According to r²SCAN, SrCaRh4 in P-3m1 has a mean atomic volume of 18.2 Å³ per atom.

According to r²SCAN, BrCl3GeMg2Se in P3m1, trigonal has a mean atomic volume of 25.8 Å³ per atom.

At the vdW-DF-cx level, Mo2SiW in P42/mmc, tetragonal shows a mean atomic volume of 14.6 Å³ per atom.

At the r2SCAN+U level, Ba6HfMg2MnMo2O18 in Immm, orthorhombic shows a mean atomic volume of 13.3 Å³ per atom.

At the r²SCAN level, Li2Tl in P6/mmm, hexagonal shows a mean atomic volume of 19.0 Å³ per atom.

According to r²SCAN, silver subfluoride (Ag2F) in P-3m1 has a mean atomic volume of 14.8 Å³ per atom. In the lab, it shows a volume of 14.56 Å³/atom (diffraction).

At the r²SCAN level, AsMn2 in R-3m, rhombohedral shows a mean atomic volume of 16.3 Å³ per atom. As measured, AsMn2 (P4/nmm) has a volume of 14.86 Å³/atom (diffraction).

At the r²SCAN level, AlCrSi in Fdd2, orthorhombic shows a mean atomic volume of 12.7 Å³ per atom.

At the r²SCAN level, C4Hf4NTa in C2/m, monoclinic shows a mean atomic volume of 12.0 Å³ per atom.

At the r²SCAN level, O6RuTi2 in P42/mnm, tetragonal shows a mean atomic volume of 10.5 Å³ per atom.

At the r2SCAN+U+rVV10 level, Co3O4 in C2/m, monoclinic shows a mean atomic volume of 11.2 Å³ per atom. Measurements on Co3O4 (Fd-3m) find a volume of 9.43 Å³/atom (301 K, diffraction).

At the HSE06 level, CsGaPo2 in I4/mcm shows a mean atomic volume of 40.9 Å³ per atom.

At the HSE06 level, HfO6Zr2 in P42/mnm, tetragonal shows a mean atomic volume of 12.7 Å³ per atom.

According to r²SCAN, Cu5U in F-43m, cubic has a mean atomic volume of 14.4 Å³ per atom.

According to PBEsol, Hf3In6N13Zr6 in P2/m, monoclinic has a mean atomic volume of 14.9 Å³ per atom.

According to r²SCAN, Cu6MgO8 in Fm-3m, cubic has a mean atomic volume of 12.2 Å³ per atom.

According to r2SCAN+D4, GeSb4Te4 in P-3m1 has a mean atomic volume of 31.1 Å³ per atom.

At the PBEsol level, CoIrMg in Cmcm, orthorhombic shows a mean atomic volume of 14.1 Å³ per atom.

According to r2SCAN+U, Zn2CoFe3O8 in R-3m has a mean atomic volume of 10.7 Å³ per atom.

According to r²SCAN, Li3Ba3CuZnGe2SiS12 in P1 has a mean atomic volume of 23.4 Å³ per atom.

At the r²SCAN level, CoO2 in Fd-3m, cubic shows a mean atomic volume of 10.1 Å³ per atom. As measured, CoO2 (Cm) has a volume of 10.12 Å³/atom (diffraction).

At the r2SCAN+rVV10 level, B2O6S in I4/m, tetragonal shows a mean atomic volume of 11.1 Å³ per atom.

At the r2SCAN+rVV10 level, Hg23Se3 in P3m1, trigonal shows a mean atomic volume of 26.2 Å³ per atom.

At the r²SCAN level, CsTi24Ta6Ga9C18O6 in P-62m shows a mean atomic volume of 13.3 Å³ per atom.

At the r²SCAN level, Al7F30KSi2 in P-3, trigonal shows a mean atomic volume of 11.2 Å³ per atom.

According to r2SCAN+U+rVV10, Cu15Al16Si4O40 in Cm has a mean atomic volume of 10.7 Å³ per atom.

At the r²SCAN level, N6Pt16Re3Ti13 in Pm-3m, cubic (nonmagnetic calculation) shows a mean atomic volume of 13.5 Å³ per atom.

According to r²SCAN, Au2Cd8InLa in I41/amd, tetragonal has a mean atomic volume of 21.9 Å³ per atom.

According to r2SCAN+rVV10, Sb4Sn3 in R-3m, rhombohedral has a mean atomic volume of 29.1 Å³ per atom.

At the r2SCAN0 level, BaBrO3V in Pnma, orthorhombic shows a mean atomic volume of 23.6 Å³ per atom.

At the r²SCAN level, CsNb4S4Ta26 in I4/mmm, tetragonal shows a mean atomic volume of 19.2 Å³ per atom.

According to r²SCAN, AsDy15O24 in R3, rhombohedral has a mean atomic volume of 14.9 Å³ per atom.